Compound & Space group & System & measured & Method & Volume per atom [Å^3/atom] \\
\hline
TiNbSnC & P-3m1 & - & - & r2SCAN+rVV10 & 15.3 \\
SnTaZrS$_{6}$ & P3m1 & at p = 1 GPa & - & HSE06+D3(BJ) & 19.8 \\
B$_{2}$NP & Pmn2$_{1}$ & - & - & DFT-r2SCAN & 8.7 \\
Zn$_{5}$HgS$_{4}$Te$_{2}$ & R3 & - & - & DFT (LDA) & 22.0 \\
Si$_{3}$Sb$_{4}$ & Fd$\bar{3}$m & - & - & PET-MAD-S 1.6 (machine-learned potential) & 25.9 \\
SrZrSi2O7 & C2 & -1% biaxial strain in the (001) plane & unstrained SrZrSi2O7 (P21/c): volume 13.28 Å³/atom (295 K, diffraction) & PET-OMAD-S (machine-learned potential) & 12.7 \\
hcp Ti & - & biaxial ε$_{∥}$ = +2.4%, (10$\bar{1}$0) plane & unstrained Ti (P63/mmc): volume 17.66 Å³/atom (diffraction) & vdW-DF & 18.3 \\
La2InSbTe6 & Cm & - & - & HSE06+D3(BJ) & 34.4 \\
PdNbSi & I4mm & - & - & DFT-PBEsol & 14.7 \\
TiNBr & R$\bar{3}$m & - & TiNBr (Pmmn): volume 18.26 Å³/atom (diffraction) & optB88-vdW & 16.5 \\
RuSr$_{2}$H$_{6}$ & Fm$\bar{3}$m & biaxial ε$_{∥}$ = +1%, (001) plane & unstrained RuSr2H6 (Fm-3m): volume 12.19 Å³/atom (diffraction) & DFT-PBEsol & 12.0 \\
N & Immm & at p = 1.5 GPa & - & r2SCAN+D4 & 16.4 \\